Simulation summary

Task: estimate the HSE06 result for Ag2InScSe3S [P1].
Answer: calculated smallest direct gap 2.335 eV

Q: What does PBEsol0 give for isokite (CaMgPO4F)?
A: The calculated smallest direct gap is 8.470 eV.

Task: estimate the HSE06 result for LaAlIn2O6 [R-3].
Answer: calculated smallest direct gap 4.206 eV

Task: estimate the HSE06 result for the cadmium mercury telluride CdHgTe2 [P-4m2] (at 8 GPa).
Answer: calculated smallest direct gap 1.072 eV

Q: What does HISS give for CuBS2 [I-42d] (+1.5% biaxial strain in the (100) plane)?
A: The calculated smallest direct gap is 3.350 eV.
Experimentally, unstrained CuBS2 (I-42d) has a band gap of 3.61 eV (powder, UV-Vis diffuse reflectance).

Task: estimate the GW (G0W0 from r2SCAN) result for HP-Bi2O3 [P31c] (+1.6% biaxial strain in the (0001) plane).
Answer: calculated smallest direct gap 2.484 eV
Measurements on unstrained Bi2O3 (β, tetragonal, P-421c) find a band gap of 2.58 eV.

Q: What does HSE06 give for the barium calcium tin antimonide BaCaSnSb2 [Cmc2_1]?
A: The calculated smallest direct gap is 0.955 eV.

Task: estimate the mBJ result for the potassium nitride KN3 [R-3m].
Answer: calculated smallest direct gap 6.106 eV

Q: What does QSGW give for CaSnO3 [Cmcm]?
A: The calculated smallest direct gap is 5.678 eV.

Task: estimate the SOGGA11-X result for B5N4P [I-4].
Answer: calculated smallest direct gap 6.912 eV

Q: What does HSE06 give for the cadmium indium tin oxide CdIn2SnO6 [R3] (+3% uniaxial strain along [1-100], other dimensions held)?
A: The calculated smallest direct gap is 2.413 eV.

Q: What does HSE06 give for Cd3AsClI2 [Pm] (on the lattice of Cd3SbClI2)?
A: The calculated smallest direct gap is 1.592 eV.

Q: What does HSE06 give for CaCdAsH [P63mc] (+1% uniaxial strain along [11-20])?
A: The calculated smallest direct gap is 1.859 eV, the strain energy is 0.514 meV per atom and the σ (uniaxial, tension positive) is 0.828 GPa.

Task: estimate the rVV10 result for AgPCO [P2_1/m].
Answer: calculated smallest direct gap 1.751 eV

Q: What does vdW-DF2 give for Cd3MgSeTe3 [R3m] (remark: doubtful: the gap is so narrow that the bands may be crossed or inverted)?
A: The calculated smallest direct gap is 0.067 eV.

Q: What does HSE06 give for zinc-blende GaN [F-43m] (at 4 GPa)?
A: The calculated smallest direct gap is 3.202 eV.
When GaN (zincblende, F-43m) at ambient pressure is measured, the band gap is 3.3 eV (0 K).